| compound | space group | system | functional | calculated lowest direct bandgap [eV] | expt. |
|---|---|---|---|---|---|
| tetragonal AgNaB2Se4 | I422, tetragonal | at p = 8 GPa | PBEsol | 0.750 | - |
| trigonal AlBN2 | P3m1, trigonal | - | GW (G0W0 from LDA) | 6.548 | - |
| cubic ScTlK2Br6 | Fm-3m, cubic | at p = 4 GPa | HSE06 | 3.111 | - |
| CsCl-type thallium chloride | - | - | PBEsol | 1.786 | smallest direct gap 3.42 eV |
| trigonal Se | P3221 | - | HSE06@PBE | 1.081 | smallest direct gap 1.95 eV (at an unstated temperature) |
| orthorhombic Hf3N2O3 | Cmcm, orthorhombic | - | PBE0@PBE | 5.581 | - |
| monoclinic In5PAs4 | Cm, monoclinic | - | HSEsol | 0.443 | - |
| tetragonal CdBaAsF | P4/nmm, tetragonal | in the BaCdPF lattice | HSE06@PBE | 1.721 | - |